Formula  Space group  Method  Remark  Result  measured
Bi₂TiO₅  #36  PET-OMat-S (machine-learned potential)  without LO-TO splitting  ω_max(Γ) 835 cm^-1  -
Pt₂Si  #139  r²SCAN  -  electron-phonon resistivity at 300 K 4.2 uOhm cm  Pt2Si (I4/mmm): resistivity = 35.2 μΩ cm (film, 295 K, four-point probe)
ordered Cs₁.₅K₀.₅AuAs₀.₅P₀.₅  #6  r²SCAN  -  minimum optical phonon frequency ω_min at the Γ point (imaginary modes negative) 33.12 cm^-1  -
LaLuZrGa₂  #119  AM05  -  near-Fermi-level density of states (DOS, window half-width ≈ 0.2 eV) 1.015 states/eV per atom  -
Li₂H₆PtO₆  #147  B1WC  -  calculated minimum direct band gap 4.403 eV  -
BaZrN2  I-42d  PBEsol  without LO-TO splitting  ω_max(Γ) 776 cm^-1  -
Rh₂ZnGe  #225  PBEsol  -  electron-phonon resistivity at 300 K 13.0 uOhm cm  -
ZnHgSi2O6  R3  mBJ  -  directionally averaged hole effective mass (harmonic mean) 2.019 m₀  -